ScZrRuGa (P4mm), neutral Zr-on-Ga antisite, 32-atom cell, from the pure elements / HSE06 hybrid DFT (remark: doubtful: it includes the strain energy of another functional's geometry) / ΔEf: 2.04 eV
MoNiCu2 (P4mm), Zn substituting for Ni, 1 in 8 / r2SCAN meta-GGA / energy of substitution: -0.14 eV
Ga2SiO5 (Cmcm) / GGA-PBEsol / CBM effective mass: 0.33 mₑ
TlCoB2O6 (R-3), neutral cobalt-on-boron antisite, 30-atom cell, from the pure elements / GGA-PBEsol / ΔEf: 3.59 eV
Zr2Co2Au (P4/mbm), neutral zirconium-site vacancy, 30-atom cell / HSE06 hybrid DFT / spin polarization around the Fermi energy: 9.40 % / largest on-site spin moment: 1.669 μB
CoPt (P4/nmm) / GGA-PBEsol / total magnetic moment per atom: 1.05 Bohr magnetons per atom; vs experiment: CoPt (P4/mmm): saturation moment per atom 1.2 μB (magnetization)
Ti2CoIn (C2/m) / r²SCAN+rVV10 / density of states N(E) averaged over approximately EF ± 0.2 eV: 0.816 states/eV per atom
VW4CrN6 (P3m1) / GGA-PBEsol / density of states N(E) averaged over approximately EF ± 0.4 eV: 0.555 states/eV per atom
Sr3SiO5 (P4/ncc) / DD-PBE0 / theoretical max. energy gap near EF: 6.818 eV / theoretical gap between the highest occupied and lowest unoccupied levels: 6.818 eV
MgMnBi2S4Cl2 (C2/m) / r2SCAN meta-GGA (remark: not the ground state) / total magnetic moment per atom: 0.50 Bohr magnetons per atom
InGa2Al3P6 (P-4m2), neutral gallium self-interstitial, 24-atom cell / DFT-LDA (remark: doubtful) / net spin magnetic moment per cell: 0.000 μB / largest on-site spin moment: 0.000 μB
AgAuS2 (P-1), copper atom occupying a silver lattice site, 1 in 9 / HSE06 hybrid DFT / theoretical max. energy gap near EF: 0.638 eV / theoretical gap between the highest occupied and lowest unoccupied levels: 0.638 eV
Pt3Ni5Ge5Si3 (Cm), neutral germanium-site vacancy (site 2 of 4), 32-atom cell, from the pure elements / r2SCAN meta-GGA / ΔEf: 1.41 eV
NbVB (I4/mmm), (100) surface, 9.9 Å film / GGA-PBEsol / workfunction: 4.05 eV
Fr2VOF5 (I4mm), (100) surface, 12.7 Å film / HISS+SOC / theoretical Eg (direct): 5.509 eV
rutile VO2 (P42/mnm), (110) surface, 6.4 Å film / GGA-PBEsol / surface energy γ: 0.36 J m⁻²
La3GeS2 (Immm) / DFT-LDA / average volume per atom: 25.9 A^3/atom
In3AlAs4 (P3m1), (11-20) surface, 6.3 Å film / r²SCAN+rVV10 / surface energy γ: 0.69 J m⁻²
NaGaTe2 (I-42d) / HSE06 hybrid DFT / theoretical energy band gap: 2.31 eV
La2Au3ZnGa4 (P-4m2), neutral lanthanum-site vacancy, 30-atom cell / HSE06 hybrid DFT / density of states N(E) averaged over approximately EF ± 0.4 eV: 0.384 states/eV per atom
(001) KNaZnO2 surface (C2/c), 8.9 Å film / GGA-PBEsol / EA: 1.97 eV
D019 Ni3Al, neutral nickel-site vacancy, 24-atom cell / GGA-PBEsol / density of states N(E) averaged over approximately EF ± 0.4 eV: 1.029 states/eV per atom / spin polarization around the Fermi energy: -15.44 % / largest on-site spin moment: 0.185 μB
(110) Y2IrNi surface (Fm-3m), 11.9 Å film / GGA-PBEsol / workfunction: 3.43 eV
InGa4As4Sb (Imm2), selenium atom occupying an antimony lattice site, 1 in 5 / r2SCAN meta-GGA / theoretical max. energy gap near EF: 0.337 eV / theoretical gap between the highest occupied and lowest unoccupied levels: 0.000 eV